Computed values

Crystal; Space group; Case; Functional; Remark; Result; observed
rhombohedral Bi1 Cd1 Sb1 Sn1; R3m, No. 160; -; PET-MAD-S 1.6 (machine-learned potential); -; elastic constant C44 9.11 GPa; -
CsCl-type nickel monoaluminide; -; (110) facet, film thickness 8.1 Å; PBE; doubtful: it includes the strain energy of another functional's geometry; surface energy 1.53 J/m2; -
tetragonal Ge1 Sc2 Te4; I4̄m2, No. 119; (100) facet, film thickness 8.9 Å; SCAN; -; ionization energy 4.86 eV; -
tetragonal ordered Zr₀.₇₅Ti₀.₂₅N; P4/mmm, No. 123; substitutional Hf impurity at the Zr site (Hf_Zr) (site 1 of 2), 1-in-12 doping, with +0.75% equibiaxial strain parallel to (001); r2SCAN+SOC; doubtful: it includes the strain energy of another functional's geometry; substitution energy 0.09 eV; -
3R-molybdenum ditelluride; R3m, No. 160; sheet, number of layers: 1; rVV10; -; ionization energy 5.01 eV; MoTe2 (P63/mmc): ionisation energy 4.9 eV ((0001) face, photoemission)
monoclinic Se4 Sn1 Ti1; C2/m, No. 12; sheet, number of layers: 1; PBE+D3(BJ); -; energy of formation -0.57 eV/atom; -
In3AlGaN2As3; Cm; (010) surface, 3.9 Å film; LDA; -; ionization energy 5.55 eV; -
ordered PbSe₀.₆₂₅S₀.₃₇₅; -; sheet; optB88-vdW; -; ionization energy 4.61 eV; -
orthorhombic Ni1 Ru1 Si2; Pmn2₁, No. 31; (010) facet, film thickness 10.9 Å; LAK; -; work function 4.59 eV; -
demicheleite-(I) (bismuth sulfoiodide); -; neutral I-on-Bi antisite defect (I_Bi), calculated in a cell of 24 atoms; PBE0@PBE; -; "calculated widest gap near the Fermi level 2.460 eV; calculated gap between filled and empty levels 2.460 eV"; undoped BiSI (Pnma): band gap 1.59 eV
HgSO4; Pmn21; (100) surface, 6.6 Å film; r2SCAN; -; electron affinity 5.69 eV; -
hexagonal C1 N1 Nb1 Ti1; P6̄m2, No. 187; neutral N-site vacancy (V_N) (next to 1 Nb and 4 Ti), 36-atom cell, chemical potentials of the pure elements; rev-vdW-DF2; doubtful: it includes the strain energy of another functional's geometry; defect formation energy 3.61 eV; -
tetragonal N4 O3 Si3 Y2; P4̄2₁m, No. 113; (100) facet, film thickness 7.6 Å; PBEsol; -; surface energy 2.57 J/m2; -
tetragonal Cu1 O2 Sn1; P4mm, No. 99; -; rev-vdW-DF2; -; mean Fermi velocity 3.664 10⁵ m/s; -
hexagonal Mo1 N2 Zr1; P6̄m2, No. 187; neutral Zr-site vacancy (V_Zr), calculated in a cell of 36 atoms; WC; -; density of states within about 0.4 eV of the Fermi level 0.291 states/eV per atom; -
MgVPO6; Cm; -; LDA; -; volume 11.2 Å³/atom; -
monoclinic ordered W₀.₅Mo₀.₅S₂; C2/m, No. 12; sheet, number of layers: 1; TPSS; -; ionization energy 5.85 eV; -
TaW2MoS8; Pmm2; -; PBE+D3(BJ); -; density of states within about 0.4 eV of the Fermi level 0.218 states/eV per atom; -
monoclinic Co1 Ni3 Si4; Pm, No. 6; -; PBEsol; -; "lattice constant a 5.117 Å; lattice constant b 3.262 Å; lattice constant c 5.611 Å"; -
monoclinic ordered Ba₀.₅Sr₀.₅Rh₂Ge₂; C2/m, No. 12; (010) facet, film thickness 8.4 Å; PBEsol; -; work function 3.90 eV; -
BaMg2Tl; Fm-3m; (110) surface, 8.1 Å film; PBE+D3(BJ); doubtful; density of states within about 0.2 eV of the Fermi level 0.642 states/eV per atom; -
rhombohedral ordered WSe₁.₇₅S₀.₂₅; R3m, No. 160; sheet, N = 2 layers; r2SCAN+D3(BJ); -; mean electron mass 0.40 m_e; -
rhombohedral ordered Ga₀.₄Al₀.₆As₀.₈Sb₀.₂; R3m, No. 160; -; r2SCAN; -; mean electron mass 0.08 m_e; -
monoclinic Al1 In4 N2 Sb3; Cm, No. 8; -; PBE; -; "lattice constant a 7.142 Å; lattice constant b 4.125 Å; lattice constant c 17.98 Å"; -
CdCaAsCl; P-6m2; (11-20) surface, 4.7 Å film; PET-MAD-S 1.6 (machine-learned potential); -; surface energy 0.24 J/m2; -
tetragonal Mo1 O10 Ti1 V2; P4mm, No. 99; -; CHGNet 0.3.0 (machine-learned potential); -; "elastic constant C44 16.89 GPa; Poisson's ratio (Hill average) 0.291"; -
tetragonal zirconia; -; (100) facet, film thickness 3.6 Å; PBE; -; surface energy 0.88 J/m2; ZrO2 (tetragonal, P42/nmc): mean surface energy 0.9 J/m² (powder, nanostructure, surface enthalpy, nanocrystalline, area from XRD crystallite size, oxide melt solution calorimetry)
delafossite CuInO2; R-3m; (11-20) surface, 9.9 Å film; PBEsol; -; surface energy 0.96 J/m2; -
TiO2(B); C2/m; (100) surface, 5.9 Å film; PBE; -; electron affinity 4.52 eV; TiO2 (rutile, P42/mnm): electron affinity 3.9 eV (approximate)
rhombohedral Ca2 I1 N1; R3̄m, No. 166; (112̄0) facet, film thickness 5.6 Å; LDA; -; surface energy 0.86 J/m2; -
face-centered cubic nickel; -; (001) facet, film thickness 8.7 Å; PBEsol; -; "mean distance to the nearest neighbour 2.414 Å; distance between the film's outermost nuclei 6.828 Å; shortest distance between two atoms 2.405 Å"; -
monoclinic O2 Pb1 Zn1; P2₁/m, No. 11; -; MACE-MPA-0+D3(BJ) (machine-learned potential); -; energy of formation -1.29 eV/atom; -